Computed values

ScYAl2N4 (P2/m); DFT (LDA); calculated band gap E_g 0.49 eV
ordered Mg0.5Zn0.5O (P4/nmm, tetragonal), [100] axis strained by +3%, remaining dimensions unchanged; hybrid DFT (HSE06); calculated band gap E_g 3.68 eV [measured: Mg0.5Zn0.5O (alloy): band gap 4.5 eV (film, metastable solid solution)]
Al4SiGe3P4 (Cm), -1% biaxial strain in the (001) plane; hybrid DFT (HSE06); calculated band gap E_g 1.25 eV
BiNbOs (F-43m, cubic); hybrid DFT (HSE06); calculated band gap E_g 1.03 eV
MnO3Si (R-3, rhombohedral), +0.8% biaxial strain parallel to (0001); DFT (r2SCAN); calculated band gap E_g 3.63 eV
Rb2CsTcO4 (I-4); DFT-PBEsol; calculated band gap E_g 0.89 eV
O2ScY (R-3m, rhombohedral), lattice parameters set to LaYO2 values; HISS; calculated band gap E_g 0.00 eV
Hg8SeTe7 (P-42m); DFT (r2SCAN); calculated band gap E_g 0.00 eV
Al2Cu4HfSr (P-6m2, hexagonal); hybrid DFT (HSE06); calculated band gap E_g 0.00 eV
InMg2NbO6 (R3, rhombohedral), lattice parameters set to Mg2LaNbO6 values; hybrid DFT (HSE06); calculated band gap E_g 4.81 eV
AlGaNP (P3m1, trigonal); B3PW91; calculated band gap E_g 0.45 eV
Hf2In3Zr (Cmmm, orthorhombic); AM05; calculated band gap E_g 0.00 eV
O2Ti-B, strained +2.25% in shear between [001] and [010]; HISS; calculated band gap E_g 5.14 eV [measured: O2Ti (O2Ti (B), C2/m): band gap 3.0 eV (n-type)]
HfP4Pt4Ti2 (I-42m, tetragonal); hybrid DFT (HSE06); calculated band gap E_g 1.53 eV
InGa2N3 (I-4m2), -1.5% uniaxial strain along [001]; hybrid DFT (HSE06); calculated band gap E_g 1.86 eV
BiCaS3 (C2/m, monoclinic), lattice parameters set to CaBiSe3 values; HISS+SOC; calculated band gap E_g 1.92 eV
Bi3S3SbTe3 (Pm, monoclinic), [010] axis strained by -2.4%, remaining dimensions unchanged; r2SCAN+D3(BJ); calculated band gap E_g 0.66 eV
C40 CrSi2 (P6222), +4.5% uniaxial strain along [11-20], other dimensions held; DD-r2SCANH; calculated band gap E_g 0.74 eV [measured: unstrained CrSi2 (P6222): band gap 0.35 eV]
InAlP2 (C2/m); HISS; calculated band gap E_g 0.00 eV [measured: Al0.5In0.5P (alloy, F-43m): smallest direct gap 2.61 eV (film, 6e+17 carriers per cm³, p-type cladding layer in laser structure, photoreflectance)]
AgRbS4Sb2 (C2, monoclinic), lattice parameters set to RbKSb2S4 values; r2SCANh+SOC (remark: doubtful: a control may not isolate what it is meant to, or may not be quite as described); calculated band gap E_g 2.20 eV
Ru (Fmm2, orthorhombic); DFT (LDA); calculated band gap E_g 0.00 eV [measured: Ru (hexagonal, P63/mmc): band gap 0 eV (a metal, no gap)]
Ca2F6Sr (P-31m, trigonal); hybrid DFT (HSE06); calculated band gap E_g 8.85 eV
Ca2SnTe3 (Immm, orthorhombic), uniaxially strained by -2% along [010]; GLLB-SC; calculated band gap E_g 1.92 eV
BaSrZn (F-43m, cubic); HISS; calculated band gap E_g 0.00 eV
GaWCN (P3m1), on the lattice of AlWCN; OFR2; calculated band gap E_g 0.00 eV
anticotunnite Li2O; DFT-PBEsol; calculated band gap E_g 5.66 eV [measured: Li2O (Fm-3m): band gap 8.0 eV (single crystal)]
RuZn3 (P63/mmc, hexagonal); HSE03; calculated band gap E_g 0.00 eV
CdMgSe3Zn (P21, monoclinic); B3LYP; calculated band gap E_g 2.85 eV
AgCu2PS4 (Pmn21), +0.8% uniaxial strain along [010]; r2SCANh; calculated band gap E_g 2.27 eV
Al2Te3 (Imm2, orthorhombic); GLLB-SC; calculated band gap E_g 2.22 eV [measured: Al2Te3 (phase not stated): band gap 2.5 eV]
BrClN (P-1, triclinic), +0.8% biaxial strain parallel to (100); r2SCAN+D3(BJ); calculated band gap E_g 2.07 eV
SnGeSi2O8 (Cmm2); DD-RSH-CAM; calculated band gap E_g 5.98 eV